First-principles data

MACE-MPA-0 (machine-learned potential) run on Ru4Ir2CoNi in P4/mmm, (1,1) superlattice finished: polycrystalline shear modulus in the Voigt-Reuss-Hill approximation = 179.7 GPa, isotropic Young's modulus in the Voigt–Reuss–Hill (VRH) scheme = 452.8 GPa
GFN1-xTB (tight binding) run on zinc-blende Si0.5Ge0.5, (1,1) superlattice finished: polycrystalline shear modulus in the Voigt-Reuss-Hill approximation = 39.30 GPa, isotropic Young's modulus in the Voigt–Reuss–Hill (VRH) scheme = 100.6 GPa
MACE-MPA-0 (machine-learned potential) run on VNbCN in Pm finished: polycrystalline shear modulus in the Voigt-Reuss-Hill approximation = 107.8 GPa, isotropic Young's modulus in the Voigt–Reuss–Hill (VRH) scheme = 290.3 GPa, highest Γ-point phonon frequency of the simulation cell = 589.1 cm⁻¹, ν (Hill average) = 0.347, polycrystalline longitudinal sound velocity = 8.178 km s⁻¹, S-wave velocity of the polycrystalline material = 3.963 km s⁻¹
PET-OMat-S (machine-learned potential) run on NiPd in P-3m1, (2,2) superlattice finished: polycrystalline shear modulus in the Voigt-Reuss-Hill approximation = 50.70 GPa, isotropic Young's modulus in the Voigt–Reuss–Hill (VRH) scheme = 138.8 GPa, ν (Hill average) = 0.369, polycrystalline longitudinal sound velocity = 4.860 km s⁻¹, S-wave velocity of the polycrystalline material = 2.216 km s⁻¹, Debye temperature from elastic constants = 314.1 K
LDA run on gallium(III) arsenide finished: polycrystalline shear modulus in the Voigt-Reuss-Hill approximation = 44.46 GPa, isotropic Young's modulus in the Voigt–Reuss–Hill (VRH) scheme = 111.6 GPa, elastic constant C11 = 117.1 GPa, elastic constant C12 = 55.48 GPa, elastic constant C44 = 56.83 GPa, ν (Hill average) = 0.255 [experiment: shear modulus 46.6 GPa, Young's modulus 123 GPa, C11 118.8 GPa (single crystal, 300 K), C12 53.84 GPa (single crystal, 298 K), C44 59.4 GPa (zinc blende), Poisson's ratio 0.24]
SevenNet-0 (machine-learned potential) run on Fe2CoPt3NiRh in Pmm2, (1,1) superlattice finished: polycrystalline shear modulus in the Voigt-Reuss-Hill approximation = 60.94 GPa, isotropic Young's modulus in the Voigt–Reuss–Hill (VRH) scheme = 163.2 GPa, highest Γ-point phonon frequency of the simulation cell = 204.2 cm⁻¹
r²SCAN run on AlSb in F-43m finished: polycrystalline shear modulus in the Voigt-Reuss-Hill approximation = 32.49 GPa, isotropic Young's modulus in the Voigt–Reuss–Hill (VRH) scheme = 81.58 GPa, elastic constant C11 = 85.80 GPa, elastic constant C12 = 40.50 GPa, elastic constant C44 = 41.38 GPa [experiment: shear modulus 31.1 GPa (zincblende, isotropic polycrystal average), Young's modulus 83 GPa (polycrystal, 298 K), C11 87.69 GPa (single crystal, 298 K), C12 43.41 GPa (single crystal, 298 K), C44 41.55 GPa (sphalerite, 300 K, ultrasonic wave propagation)]
PET-OMAD-S (machine-learned potential) run on HfZrCN in Pm, 2 + 2 superlattice finished: polycrystalline shear modulus in the Voigt-Reuss-Hill approximation = 152.4 GPa, isotropic Young's modulus in the Voigt–Reuss–Hill (VRH) scheme = 374.7 GPa, ν (Hill average) = 0.229, polycrystalline longitudinal sound velocity = 6.524 km s⁻¹, S-wave velocity of the polycrystalline material = 3.867 km s⁻¹, Debye temperature from elastic constants = 556.2 K